Calculated properties

Measurements on CdSnO3 (phase not stated) find a bulk modulus of 185 GPa. Calculations on CdSnO3 (#155) with SevenNet-l3i5 (machine-learned potential) yield a K0 of 138 GPa. As measured, unstrained InN (rocksalt, Fm-3m) has a bulk modulus of 170 GPa. Calculations on rock-salt InN (at the lattice parameters of ScN) with LDA yield a K0 of 336 GPa. Experiment gives ScAlO3 (Pnma) a bulk modulus of 218 GPa (isothermal equation of state from diffraction to 5.2 GPa). With GGA-PBEsol, we obtain for ScAlO3 (R3c) a K0 of 189 GPa. Calculations on MgPtO2 (#166) with SevenNet-0 (machine-learned potential) yield a K0 of 92 GPa. Calculations on SnSi5C6 (Pm) with MACE-MPA-0 (machine-learned potential) yield a K0 of 191 GPa. In the lab, unstrained HfN (Fm-3m) shows a bulk modulus of 260 GPa. Calculations on HfN (#225) (at the lattice parameters of InN) with GGA-PBE yield a K0 of 168 GPa. Calculations on TaZrN2 (#187) with PET-OMat-S (machine-learned potential) yield a K0 of 265 GPa. With LDA, we obtain for Sc2Ge2Se5 (#164) a K0 of 45 GPa. Calculations on ordered Al0.5In0.5 (#123) with GGA-PBEsol yield a K0 of 55 GPa. Calculations on WNbSi2 (#26) with MACE-MPA-0 (machine-learned potential) yield a K0 of 207 GPa. Calculations on Mn2Co4HgGe (#166) with SevenNet-l3i5 (machine-learned potential) yield a K0 of 189 GPa. Calculations on Ti2CSi (#166) with PET-OMat-S (machine-learned potential) yield a K0 of 158 GPa. Calculations on L12 Pt3Sn with PET-MAD-S 1.6 (machine-learned potential) yield a K0 of 177 GPa. Calculations on In3B5As8 (Pm) with PET-MAD-S 1.6 (machine-learned potential) yield a K0 of 29 GPa. With PET-OMat-S (machine-learned potential), we obtain for HfTaSi2 (#166) a K0 of 143 GPa. Calculations on CuBrI (#115) with LDA yield a K0 of 30 GPa. Calculations on Hf3Zr5N8 (P3m1) with MACE-MPA-0 (machine-learned potential) yield a K0 of 245 GPa. Calculations on AlGaO3 (#161) with GGA-PBEsol yield a K0 of 229 GPa. Calculations on TaHf5CN5 (P3m1) with PET-OMAD-S (machine-learned potential) yield a K0 of 261 GPa. As measured, Sn (Fd-3m) has a bulk modulus of 42.6 GPa (α (diamond cubic)). Calculations on diamond cubic Sn with GGA-PBEsol yield a K0 of 43 GPa. With PET-OMat-S (machine-learned potential), we obtain for Pb2TiFeO6 (#123) a K0 of 145 GPa. Calculations on LuGa2AlO6 (#8) with MACE-MPA-0+D3(BJ) (machine-learned potential) yield a K0 of 147 GPa. With SevenNet-0 (machine-learned potential), we obtain for Ag3BSe3 (R-3c) (remark: doubtful: it relaxed to a cell whose proportions differ from the given one's by over 8%) a K0 of 38 GPa. With LDA, we obtain for SiGe (P63/mmc) a K0 of 85 GPa.